Simulation summary

TiAl3-type Pd3Ta, (001) biaxial strain, ε = +3% by TM → electronic DOS in a window of about ±0.2 eV centered on the Fermi energy 0.391 states/eV per atom, ⟨vF⟩ 4.988 10⁵ m/s, strain energy 25.10 meV atom⁻¹, mean biaxial stress (tension positive) 8.257 GPa
RbKO6 [C2/m] by DFT (LDA) → electronic DOS in a window of about ±0.2 eV centered on the Fermi energy 1.529 states/eV per atom
CuY2Mg [P4mm, #99], lattice fixed to that of MgY2Ag by WC → electronic DOS in a window of about ±0.2 eV centered on the Fermi energy 1.300 states/eV per atom, ⟨vF⟩ 2.673 10⁵ m/s, maximum local spin moment 0.000 Bohr magnetons
PdCu3 [R-3m, #166] by hybrid DFT (HSE06) → electronic DOS in a window of about ±0.2 eV centered on the Fermi energy 0.255 states/eV per atom, ⟨vF⟩ 11.09 10⁵ m/s
CuZnIn [F-43m] by hybrid DFT (HSE06) → electronic DOS in a window of about ±0.2 eV centered on the Fermi energy 0.290 states/eV per atom, ⟨vF⟩ 14.73 10⁵ m/s
AlNiRuNb [I-4m2, #119], at 8 gigapascals by DFT (LDA) → electronic DOS in a window of about ±0.2 eV centered on the Fermi energy 0.641 states/eV per atom, ⟨vF⟩ 2.442 10⁵ m/s
Al3PtNi2 [Cmmm, #65] by optB86b-vdW → electronic DOS in a window of about ±0.2 eV centered on the Fermi energy 0.393 states/eV per atom
Al2AuPt [Fm-3m, #225] by MS2 → electronic DOS in a window of about ±0.2 eV centered on the Fermi energy 0.242 states/eV per atom, ⟨vF⟩ 11.55 10⁵ m/s
Ga2IrRhBa [I-4m2, #119] by DFT (r2SCAN) → electronic DOS in a window of about ±0.2 eV centered on the Fermi energy 0.276 states/eV per atom, direction-averaged Drude plasma frequency 2.168 eV, ab-plane unscreened plasma frequency 2.268 eV, bulk resistivity × MFP, directional mean 52.13 10⁻¹⁶ Ω m², bulk resistivity × MFP, basal plane 52.69 10⁻¹⁶ Ω m²
PtB [Pnma], on the lattice of NiB by HISS → electronic DOS in a window of about ±0.2 eV centered on the Fermi energy 0.175 states/eV per atom
VTaP2 [P-3m1], on the lattice of VWP2 by DFT (r2SCAN) → electronic DOS in a window of about ±0.2 eV centered on the Fermi energy 0.470 states/eV per atom, direction-averaged Drude plasma frequency 3.454 eV, ab-plane unscreened plasma frequency 3.545 eV, bulk resistivity × MFP, directional mean 15.72 10⁻¹⁶ Ω m², bulk resistivity × MFP, basal plane 14.86 10⁻¹⁶ Ω m², bulk resistivity × MFP, c direction 17.77 10⁻¹⁶ Ω m²
Mo2W2Nb3 [R-3m, #166] by r2SCAN+SOC → electronic DOS in a window of about ±0.2 eV centered on the Fermi energy 0.516 states/eV per atom
VSe [P63/mmc, #194], uniaxially strained by -2% along [0001] by WC (remark: not the ground state) → electronic DOS in a window of about ±0.2 eV centered on the Fermi energy 0.920 states/eV per atom, ⟨vF⟩ 2.419 10⁵ m/s, electron spin polarization in an energy window around EF 57.28 %, maximum local spin moment 2.189 Bohr magnetons
3R-NbS2 [R3m, #160], (0001) biaxial strain, ε = +0.5% by r2SCAN+D3(BJ) → electronic DOS in a window of about ±0.2 eV centered on the Fermi energy 0.947 states/eV per atom, ⟨vF⟩ 2.130 10⁵ m/s, strain energy 0.824 meV atom⁻¹, mean biaxial stress (tension positive) 1.259 GPa
AgPdY2 [P4/mmm, #123], biaxially strained by +2% in the (110) plane, cell otherwise fixed by optB88-vdW → electronic DOS in a window of about ±0.2 eV centered on the Fermi energy 0.807 states/eV per atom, mean biaxial stress (tension positive) 3.129 GPa
YNiCu [P-6m2] by DFT (LDA) → electronic DOS in a window of about ±0.2 eV centered on the Fermi energy 0.664 states/eV per atom, ⟨vF⟩ 4.079 10⁵ m/s
Zn2NiAg [P4/mmm, #123] by SOGGA → electronic DOS in a window of about ±0.2 eV centered on the Fermi energy 0.449 states/eV per atom, ⟨vF⟩ 6.467 10⁵ m/s
Nb3TiTa2 [R-3m, #166], lattice fixed to that of Ta2Nb3V by hybrid DFT (HSE06) → electronic DOS in a window of about ±0.2 eV centered on the Fermi energy 1.018 states/eV per atom
Hf2RhAu3 [P4mm], +1% uniaxial strain along [110] by hybrid DFT (HSE06) → electronic DOS in a window of about ±0.2 eV centered on the Fermi energy 0.344 states/eV per atom, strain energy 1.435 meV atom⁻¹, uniaxial stress (+ tensile, − compressive) 2.587 GPa
BaAgSn [P-6m2] by DFT (PBEsol) (remark: doubtful) → electronic DOS in a window of about ±0.2 eV centered on the Fermi energy 0.395 states/eV per atom
In5N2PAs2 [R3m, #160] by r2SCAN-L → electronic DOS in a window of about ±0.2 eV centered on the Fermi energy 0.085 states/eV per atom
TiGeS2Se2 [C2/m, #12], lattice fixed to that of SiGeS2Se2 by r2SCAN+rVV10 → electronic DOS in a window of about ±0.2 eV centered on the Fermi energy 0.184 states/eV per atom
CaIrCoSi2 [I-4m2] by hybrid DFT (HSE06) → electronic DOS in a window of about ±0.2 eV centered on the Fermi energy 0.224 states/eV per atom, Hill shear modulus 96.37 GPa, modulus of elasticity (Hill average) 233.8 GPa, single-crystal elastic constant C11 284.4 GPa, single-crystal elastic constant C12 84.34 GPa, single-crystal elastic constant C13 72.50 GPa
Cu8VNb [Cmmm, #65] by DFT (LDA) → electronic DOS in a window of about ±0.2 eV centered on the Fermi energy 0.572 states/eV per atom
RuMo3CN3 [Pm, #6] by hybrid DFT (HSE06) → electronic DOS in a window of about ±0.2 eV centered on the Fermi energy 0.195 states/eV per atom
Heusler AlCo2Ta, (001) biaxial strain, ε = -2.25% by hybrid DFT (HSE06) → electronic DOS in a window of about ±0.2 eV centered on the Fermi energy 0.141 states/eV per atom, electron spin polarization in an energy window around EF 97.43 %, maximum local spin moment 1.346 Bohr magnetons, strain energy 15.13 meV atom⁻¹, mean biaxial stress (tension positive) -8.193 GPa [expt.: unstrained AlCo2Ta (Fm-3m): ordered moment = 0.75 μB (for Co)]
SrTiSb [I4/mmm] by PBEsol+SOC → electronic DOS in a window of about ±0.2 eV centered on the Fermi energy 1.130 states/eV per atom
PbZn4S4Te [R3m] by TASK → electronic DOS in a window of about ±0.2 eV centered on the Fermi energy 0.098 states/eV per atom
RuNb2N [P-6m2, #187] by BLYP → electronic DOS in a window of about ±0.2 eV centered on the Fermi energy 1.100 states/eV per atom, ⟨vF⟩ 2.692 10⁵ m/s
Al2NbNi [P4/mmm, #123] by DFT (r2SCAN) → electronic DOS in a window of about ±0.2 eV centered on the Fermi energy 0.537 states/eV per atom, ⟨vF⟩ 4.200 10⁵ m/s, direction-averaged Drude plasma frequency 4.518 eV, ab-plane unscreened plasma frequency 4.542 eV, Drude plasma energy ħω_p along the c axis 4.471 eV, bulk resistivity × MFP, directional mean 11.49 10⁻¹⁶ Ω m²
CuTaSi2 [P4/nmm, #129], lattice fixed to that of HfCuSi2 by DFT (PBEsol) → electronic DOS in a window of about ±0.2 eV centered on the Fermi energy 0.226 states/eV per atom
GaCdPdBa [R3m, #160], uniaxially strained by +2% along [0001] by vdW-DF3-opt2 → electronic DOS in a window of about ±0.2 eV centered on the Fermi energy 0.649 states/eV per atom, ⟨vF⟩ 4.643 10⁵ m/s